Task: estimate the PBEsol+D3(BJ) result for C4H12F4O2Se2Sn2 in P-1 (at 1 GPa).
Answer: mean electron effective mass 1.67 m_e

Task: estimate the HSE06 result for SnCd3STe3 in No. 156 (+1.6% biaxial strain in (11-20), no Poisson relaxation).
Answer: mean distance to the nearest neighbour 2.791 Å, shortest distance from S to its first shell of neighbours 2.567 Å and longest distance from S to its first shell of neighbours 2.768 Å

Task: estimate the r2SCAN result for ordered Ga0.8Al0.2As in No. 82 (+1.5% equibiaxial strain in (001)).
Answer: lowest optical phonon at the zone centre (negative if imaginary) 96.38 cm⁻¹

Q: What does PET-OMat-S (machine-learned potential) give for CoW3 in No. 225 (remark: without LO-TO splitting)?
A: The highest zone-center phonon frequency is 191 cm-1.

Task: estimate the LDA result for SnPt3S8 in No. 12 (+2.4% biaxial strain in (100), no Poisson relaxation).
Answer: theoretical smallest direct gap 0.909 eV

Q: What does r2SCAN give for Ge5S2SeTe2 in No. 166?
A: The volume is 22.8 Å³/atom.

Q: What does PBEsol give for Hf3SnO8 in No. 166 (under 15 GPa)?
A: The volume is 10.1 Å³/atom.

Q: What does LDA give for ZrPtS3Se in No. 6?
A: The theoretical smallest direct gap is 0.767 eV.

Task: estimate the N12 result for Ga5AlAs4Sb2 in No. 156 (-1.2% equibiaxial strain in (0001)).
Answer: volume 24.0 Å³/atom

Task: estimate the GAM result for Cr5Ir in P4/mmm (-3% biaxial strain in the (100) plane, other dimensions held) (remark: doubtful).
Answer: density of states within about 0.2 eV of the Fermi level 0.865 states/eV per atom, spin polarisation near the Fermi level 74.50 % and largest spin moment on one atom 2.238 μB

Task: estimate the PBEsol result for AlAsO4 in P1.
Answer: volume 15.2 Å³/atom
As measured, AlAsO4 (P3121) has a volume of 13.61 Å³/atom (173 K, diffraction).

Task: estimate the vdW-DF2 result for Hg2SiTe4 in No. 121.
Answer: mean electron effective mass 0.09 m_e

Task: estimate the r2SCAN result for Rb2AgBr7 in I4/mmm.
Answer: theoretical smallest direct gap 0.650 eV

Q: What does r2SCAN give for CoPt2Ni9 in No. 123 (uniaxial strain ∥ [100]: -1.6%)?
A: The net magnetic moment is 0.79 μB/atom.

Task: estimate the PET-MAD-S 1.6 (machine-learned potential) result for SrAgAl in No. 189 (remark: without LO-TO splitting).
Answer: highest zone-center phonon frequency 234 cm-1

Q: What does PBEsol give for PbMgSn2S4 in No. 65?
A: The shear modulus (Hill average) is 30.33 GPa, the Young's modulus (Hill average) is 78.55 GPa, the Poisson's ratio (Hill average) is 0.295, the longitudinal speed of sound in a polycrystal is 4.363 km/s, the transverse speed of sound in a polycrystal is 2.353 km/s and the elastic Debye temperature is 276.5 K.